PBEsol predicts that a neutral S interstitial in Pb5S3Se2 in C2/m (30-atom cell) has a computed widest gap near the Fermi level of 0.365 eV and a computed gap between filled and empty levels of 0.365 eV.
PBEsol predicts that zinc replacing platinum (ZnPt) in orthorhombic ZrPtSi₂ in Pmn2₁, orthorhombic (1/8 substitution) has a substitution energy of 2.07 eV.
BLYP gives α-cristobalite SiO₂ in P4₁2₁2, tetragonal a computed smallest direct gap of 5.528 eV. In experiments on SiO2 (P42/mnm), the optical gap is 8.75 eV (single crystal, 290 K, optical absorption threshold).
HSE06 predicts that orthorhombic InAl₂SbAs₂ in Imm2, orthorhombic has a computed smallest direct gap of 1.236 eV.